Compound & Space group & Case & Theory & Calculated bandgap energy [eV] & observed \\
\hline
(010)-oriented Al3 In1 N4 surface & No. 8 & 4.8 Å film & HSE06@PBE & 2.33 & - \\
(010)-oriented gamma-yttrium pyrosilicate surface & No. 14 & 16.2 Å film & HSE06@PBE & 5.90 & - \\
Bi1 Sb3 Te6 & No. 8 & sheet, 3 layers & r2SCAN & 0.42 & bulk Bi1 Sb3 Te6 (alloy, R-3m): band gap = 0.17 eV (FTIR absorption edge) \\
(001)-oriented Ge1 O4 Si1 surface & No. 4 & 21.4 Å film & HSE06@PBE & 4.46 & - \\
(11-20)-oriented wurtzite copper(I) chloride surface & - & 7.7 Å film & PW91 & 1.65 & bulk CuCl (F-43m): optical gap = 3.2 eV (Z3 exciton absorption) \\
Bi1 La2 Pt2 Sb1 & No. 115 & - & WC & 0.00 & - \\
(11-20)-oriented Al5 As3 P1 Sb1 surface & No. 160 & 8.1 Å film & LDA & 0.96 & - \\
SnO2 & P3121 & (0001) surface, 8.3 Å film & HSE06@PBE & 3.36 & bulk SnO2 (P42/mnm): band gap = 3.47 eV (298 K) \\
(100)-oriented Ge4 Mn1 Nb1 surface & No. 12 & 8.4 Å film & PBE & 0.00 & - \\
SnGeSb2SeTe4 & Cm & - & PBE & 0.00 & - \\
HfNbTa6Si8 & Amm2 & - & LDA (VWN) & 0.00 & - \\
(001)-oriented Ag1 Zr2 surface & No. 139 & 17.9 Å film & PBEsol & 0.00 & - \\
SnPbO2 & P4mm & - & PBE+D3(BJ) & 0.62 & - \\
In3Al2As4P & P1 & - & PBEsol & 0.55 & - \\
MgCdZn2S4 & P3m1 & (11-20) surface, 7.8 Å film & PBEsol & 2.43 & - \\
Cs2 F5 H1 Mn1 & No. 107 & - & revPBE & 2.83 & - \\
(100)-oriented Ge1 Te1 Zr1 surface & No. 129 & 9.6 Å film & r2SCAN & 0.00 & bulk Ge1 Te1 Zr1 (tetragonal ZrSiS-type (PbFCl-type), P4/nmm): band gap = 0 eV (metallic, no gap) \\
RhCo3 & P-6m2 & - & RPBE & 0.00 & - \\
(001)-oriented rutile titanium dioxide surface & - & 5.9 Å film & vdW-DF & 2.66 & bulk TiO2 (rutile, P42/mnm): band gap = 3.0 eV (bulk) \\
(11-20)-oriented As1 Br1 Cd2 surface & No. 156 & 4.4 Å film & PBEsol+D3(BJ) & 1.91 & - \\
(110)-oriented C2 Hf1 Nb1 surface & No. 123 & 9.1 Å film & PBE & 0.00 & - \\
(100)-oriented Cs2 Se3 surface & No. 36 & 4.1 Å film & PBE & 1.42 & - \\
(010)-oriented Li1 Na2 O6 Rh3 surface & No. 12 & 9.4 Å film & r2SCAN+D3(BJ)-ATM & 0.18 & - \\
FeB-type YNi & Pnma & - & r2SCAN & 0.00 & - \\